Calculated properties

Crystal & Symmetry & System & Functional & Result & experiment \\
\hline
Ga2Zn2Na & I4/mmm & (1 0 0)-oriented surface, 4.0 Å film & LDA & workfunction 3.91 eV & - \\
Tl6Al2Ga4S3Se9 & Cm & - & r2SCAN+D3(BJ) & mean atomic volume 27.0 A^3/atom & - \\
orthorhombic CaCl2 & Pnnm & Sb substituting for Ca, 12.5% Sb & PBEsol & total spin magnetic moment of the cell 1 μ_B; maximum local spin moment 0.365 μ_B & - \\
BaSbO2Cl & Cmcm & - & PBEsol & mean atomic volume 20.3 A^3/atom & volume 20.63 Å³/atom (diffraction) \\